When Mo3Ru5 (space group Pmm2) (+1.5% biaxial strain in the (001) plane) is calculated with r2SCAN meta-GGA, the average DOS within approximately ±0.2 eV of the Fermi level is 0.991 states/eV per atom, the E(ε) − E(0) is 9.586 meV per atom and the average of the two in-plane principal stresses (tension taken as positive) is 7.405 GPa.
When Al4As2InP3 (space group R3m) (+1.6% biaxial strain in the (0001) plane) is calculated with GFN1-xTB (tight binding), the mean atomic volume is 22.9 Å^3/atom.
When C6HfSi5 (space group P3m1) is calculated with GFN1-xTB (tight binding) (remark: doubtful: the cell is unstable against strain in DFT), the B0 is 176 GPa.
We ran GGA-PBEsol on LiLu4ScS8 (space group F-43m) and found that its crystallographic density Dx is 5.209 g/cm3, its avg. NN distance rNN is 2.501 Å, its unit cell dimension a is 10.87 Å and its ⟨dNN⟩ (Sc site, 4-fold coordination) is 2.457 Å.
We ran GGA-PBEsol on AsGaIn2Li4 (space group R-3m) and found that its calculated bandgap is 0.00 eV.
When Ga6AlSb7 (space group R3m) (+1.6% uniaxial strain along [0001]) is calculated with GGA-PBE, the average lateral strain is -0.279 %.
When Al2GeO7Si (space group Cm) (-0.75% biaxial strain in the (001) plane) is calculated with DFT-LDA, the calculated smallest valence-to-conduction band gap at the same k-point is 3.592 eV.
When PbCd2Te3 (space group Imm2) is calculated with GGA-PBE, the electron effective mass is 0.27 m_e.
We ran rev-vdW-DF2 on MoS6Se2W3 (space group Cm) (+1.6% uniaxial strain along [001], other dimensions held) and found that its calculated smallest valence-to-conduction band gap at the same k-point is 1.416 eV.
We ran PBEsol+U on CuLiS (space group F-43m) (at 8 GPa) (remark: without LO-TO splitting) and found that its highest Γ-point phonon frequency is 433 1/cm.
When C4Mo2TaW (space group P-6m2) is calculated with GGA-PBE, the average DOS within approximately ±0.2 eV of the Fermi level is 0.296 states/eV per atom.
We ran GGA-PBE on delta′-NbN (space group P63/mmc) and found that its single-crystal elastic constant C33 is 622.5 GPa, its single-crystal elastic constant C44 is 193.1 GPa, its Poisson's ratio (Voigt–Reuss–Hill average) is 0.242, its aggregate compressional wave velocity VP is 8.365 km/s, its polycrystalline shear wave velocity is 4.880 km/s and its Debye temperature from elastic constants is 730.6 K. Experimentally, NbN (hexagonal epsilon-NbN, P63/mmc) has a Poisson's ratio of 0.272 (ceramic, 300 K, ultrasonic interferometry), a longitudinal speed of sound of 8.77 km/s (ceramic, 300 K, ultrasonic interferometry) and a transverse speed of sound of 4.91 km/s (ceramic, 300 K, ultrasonic interferometry). Experimentally, NbN (phase not stated) has a Debye temperature of 309 K.